Calculated properties

- SnO₂ (tin dioxide) (space group P6₃mc, No. 186): HSEsol calculated smallest direct gap 3.038 eV; vs experiment: SnO2 (P42/mnm): band gap 3.6 eV (n-type)
- GeY₂S₄ (space group I4̄m2, No. 119), constrained to the GeSb₂S₄ lattice: PBEsol calculated smallest direct gap 1.309 eV
- In₂SeS (space group P6̄m2, No. 187): GW (G₀W₀@PBEsol) calculated smallest direct gap 0.975 eV
- WMoS₄, atomically thin sheet, isotropic in-plane strain of +2%: r2SCAN calculated smallest direct gap 1.596 eV
- HfSnO4 (space group R-3m): HSE06@PBE calculated smallest direct gap 4.541 eV
- Lu2Ge2O5 (space group P-3m1): LDA (VWN) calculated smallest direct gap 0.840 eV
- Mg₃Zn₂CdSe₆ (space group P31m, No. 157): HSEsol calculated smallest direct gap 2.520 eV
- AlH3 (space group Pnnm): HSE06@PBE calculated smallest direct gap 4.446 eV; vs experiment: AlH3 (R-3c): optical gap 3.72 eV (powder, UV-vis diffuse reflectance absorption edge)
- HfZrCl₈ (space group P2, No. 3), +1% (001) biaxial strain: PBE0@PBE calculated smallest direct gap 6.024 eV
- Sn4SSe7 (space group C2), on the lattice of Ge4SSe7: HSE06@PBE calculated smallest direct gap 2.017 eV
- vacancy-ordered double perovskite rubidium hexachloroplatinate, constrained to the Cs₂PtCl₆ lattice: LDA calculated smallest direct gap 1.746 eV
- Zn₃Bi₂S₂Cl₈ (space group C2/m, No. 12): optB88-vdW calculated smallest direct gap 2.642 eV